At the DFT-PBEsol level, Ba<sub>2</sub>Au<sub>3</sub> [R-3m, no. 166] shows a density of states within about 0.4 eV of the Fermi level of 0.481 states/eV per atom.
At the MACE-MPA-0 (machine-learned potential) level, Rb<sub>4</sub>Cd<sub>4</sub>O<sub>2</sub>Se<sub>3</sub>S [P1, no. 1] shows a volume of 27.8 Å³ per atom.
According to DFT (r2SCAN), Bi<sub>2</sub>In<sub>2</sub>Sb<sub>2</sub>Te<sub>9</sub> [Cm, no. 8] has a calculated smallest direct gap of 0.357 eV.
At the HISS level, the (11-20) CaYPt<sub>4</sub>Sn<sub>2</sub> surface [P-6m2, no. 187] (4.5 Å thin film) shows a calculated band gap of 0.00 eV.
At the mBEEF level, ordered Mo<sub>0.5</sub>W<sub>0.5</sub>Pt<sub>2</sub> [Pmmn, no. 59] (remark: doubtful: it includes the strain energy of another functional's geometry) shows an energy of formation of -0.40 eV per atom.
At the r2SCAN+D3(BJ) level, a 2D sheet of P<sub>2</sub>S<sub>3</sub> [Pmn2<sub>1</sub>, no. 31] (2-layer slab) shows an electron affinity of 3.66 eV.
According to r2SCANh, Sc substituting for In (site 3 of 3) in In3Al5N8 [Cm] (1 in 9) has a calculated widest gap near the Fermi level of 3.060 eV and a calculated gap between filled and empty levels of 3.060 eV.
At the DFT (r2SCAN) level, YAgSe<sub>2</sub> [P2/m, no. 10] shows a mean electron mass of 0.57 electron masses.
According to DFT (r2SCAN), TaNbWCo<sub>9</sub> [Amm2, no. 38] has a density of states within about 0.4 eV of the Fermi level of 0.768 states/eV per atom.
At the DFT (LDA) level, P substituting for O (site 2 of 2) in NaZnSO<sub>4</sub>F [C2/c, no. 15] (on 1 of 16 sublattice sites) shows a net spin moment of the cell of 1 μB and a largest spin moment on one atom of 0.904 μB.
According to hybrid DFT (HSE06), LaPt<sub>4</sub>Au<sub>8</sub> [I4/mmm, no. 139] has an elastic constant C33 of 176.9 GPa, an elastic constant C44 of 46.38 GPa and a Poisson's ratio (Hill average) of 0.373.
At the r2SCAN+SOC level, Hf substituting for vanadium in VRu<sub>2</sub>Zn [P4/mmm, no. 123] (Hf doping level: 25%) shows a density of states within about 0.4 eV of the Fermi level of 0.723 states/eV per atom.
According to DFT (LDA), Sr<sub>2</sub>MnRh<sub>4</sub>Sb<sub>3</sub> [P-4m2, no. 115] (remark: not the ground state; doubtful: it includes the strain energy of another functional's geometry) has an energy of formation of -0.52 eV per atom.
At the DFT (r2SCAN) level, Se substituting for N in AgCNS [Pnnm, no. 58] (Se doping level: 25%) shows a net spin moment of the cell of 1 μB and a largest spin moment on one atom of 0.368 μB.
According to DFT-PBEsol, a (10-10) surface slab of Ni<sub>6</sub>Zn<sub>2</sub>Ge (~12 Å thick, indexed on the ordered crystal's axes, outermost Ni replaced by Pd) has a work function of 4.95 eV.
According to DFT-PBEsol, Pd<sub>2</sub>Si [P-62m, no. 189] has a volume of 13.9 Å³ per atom. In the lab, it shows a volume of 13.94 Å³/atom (diffraction).
According to DFT (LDA), MnPdP [P4/nmm, no. 129] has a density of states within about 0.4 eV of the Fermi level of 0.558 states/eV per atom, a spin polarisation near the Fermi level of -35.99 % and a largest spin moment on one atom of 1.838 μB.
At the rev-vdW-DF2 level, a 2D sheet of H<sub>4</sub>NBr phase III (thickness 1 layer) shows a hole mass (harmonic mean over directions) of 5.765 m_e.
At the DFT (LDA) level, a 2D sheet of SnSSe [P2/m, no. 10] (thickness 1 layer) shows a calculated smallest direct gap of 0.910 eV.
At the rigid-ion Morse (force field) level, the (0001) Fe<sub>2</sub>O<sub>3</sub> surface [R-3c, no. 167] (6.6 Å thin film) shows a surface energy of 3.59 J/m². Experiment gives Fe2O3 (R-3c) a mean surface energy of 1.357 J/m².
According to Stillinger-Weber (force field), ordered CdSe<sub>0.5</sub>S<sub>0.5</sub> [Cmmm, no. 65] has a bulk modulus of 57 GPa.
At the DFT-PBEsol level, the (100) BaPt<sub>2</sub>As<sub>2</sub> surface [I4/mmm, no. 139] (6.7 Å thin film) (remark: doubtful) shows a density of states within about 0.2 eV of the Fermi level of 0.504 states/eV per atom.
According to MS0, the (100) surface of ZnAs2 [P43212] (8.0 Å film) has an ionization potential of 4.61 eV.
At the hybrid DFT (HSE06) level, a neutral Ti-on-Ru antisite (next to 8 Ru and 4 Ti) in TiNbRu6 [P4/mmm] (32-atom cell) shows a density of states within about 0.4 eV of the Fermi level of 0.863 states/eV per atom.